First-principles data

When Ba2InMg4Sn3 (No. 115) is calculated with MGGAC, the density of states within about 0.2 eV of the Fermi energy is 0.316 states/eV per atom.

When Ni3Pb4Pt2 (No. 156) (-2.25% isotropic strain within the (0001) plane) is calculated with DFT (r2SCAN), the (0001) out-of-plane strain is 1.767 %.

In experiments on Ca3GeO (Pm-3m) at ambient pressure, the volume is 21.14 Å³/atom (diffraction). When cubic antiperovskite Ca3GeO (No. 221) (at 4 GPa) is calculated with r2SCAN-L, the V/N is 20 A^3/atom.

When AuCo3Sn2 (No. 164) (magnetic ordering: ferromagnetic) is calculated with mTASK, the theoretical E_g is 0.0 eV.

When UPdAs2 (P4/nmm) is calculated with hybrid DFT (HSE06), the net magnetic moment μ is 0.4 μB/atom.

We ran HSE06+D3(BJ) on C3H5N3O8 (No. 36) (-1% isotropic strain within the (001) plane) and found that its theoretical E_g is 5.6 eV.

When Ga5N4Sb (No. 160) is calculated with GFN1-xTB (tight binding), the V/N is 15 A^3/atom.

We ran DFT (r2SCAN) on Cr5Mo3 (No. 123) and found that its V/N is 13 A^3/atom.

When VTe2 (P-3m1) is calculated with rVV10 (remark: doubtful: the cell is unstable against strain in DFT), the incompressibility is 36 GPa.

We ran HISS on Eu3SnSeTe3 (R3m) and found that its maximum local spin moment is 6.973 μ_B.

When AcBa2I2LaO4 (No. 8) is calculated with MACE-MPA-0 (machine-learned potential), the shear modulus (VRH average) is 15.26 GPa, the E_Hill is 39.26 GPa, the max. Γ phonon freq. (computed cell) is 500.1 cm^-1, the configurational energy relative to the ordered Amm2 structure containing 53% unlike pairs is 2.263 meV atom⁻¹, the Poisson's ratio from the Hill-averaged bulk and shear moduli is 0.286 and the longitudinal wave speed c_L in a polycrystal is 2.980 km s⁻¹.

We ran hybrid DFT (HSE06) on Cd3GeS3Te (Amm2) and found that its theoretical E_g is 1.5 eV.

We ran hybrid DFT (HSE06) on CdGeNSr2 (No. 11) (-2% isotropic strain within the (001) plane) and found that its V/N is 24 A^3/atom.

We ran hybrid DFT (HSE06) on BaFe2O6Sr (No. 123) (collinear up-up-down state) (remark: doubtful) and found that its net magnetic moment μ is 0.2 μB/atom.

When PdTa3 (No. 65) (at 4 GPa) is calculated with DFT (r2SCAN), the density of states within about 0.2 eV of the Fermi energy is 0.906 states/eV per atom and the average Fermi velocity is 4.193 10⁵ m/s.

We ran DFT-PBEsol on Ta7Mo (P4/mmm) (-1% biaxial strain in the (001) plane) and found that its density of states within about 0.2 eV of the Fermi energy is 1.177 states/eV per atom and its average in-plane stress (σ_xx + σ_yy)/2 (tensile > 0) is -3.005 GPa.

When C5Ge7Pb4 (No. 6) is calculated with PET-OMat-S (machine-learned potential), the formation energy is 0.6 eV/atom.

We ran hybrid DFT (HSE06) on GaU (No. 65) (input structure: Cmmm, No. 65) (remark: doubtful) and found that its formation energy is -0.1 eV/atom.

When CdF4H2 (No. 12) (constrained to the H2HgF4 lattice) is calculated with SCAN0, the theoretical E_g is 7.3 eV.

When Ba2Ca4O8Ti (No. 139) is calculated with MACE-MPA-0 (machine-learned potential) (remark: without LO-TO splitting), the top zone-centre optical mode is 559 cm^-1.

When CsPbBr3 (P4/mbm) is calculated with hybrid DFT (HSE06), the median energy of optical transitions is 6.805 eV.

When AsRu3 (No. 223) is calculated with DFT (r2SCAN), the density of states within about 0.2 eV of the Fermi energy is 1.615 states/eV per atom.

We ran r2SCAN+D3(BJ) on Sb3ScSe4Te2 (No. 8) (uniaxially strained by -2% along [010]) and found that its average electron effective mass is 0.32 m0.

When IrPt5TaW (No. 38) is calculated with DFT-PBEsol, the formation energy is -0.5 eV/atom.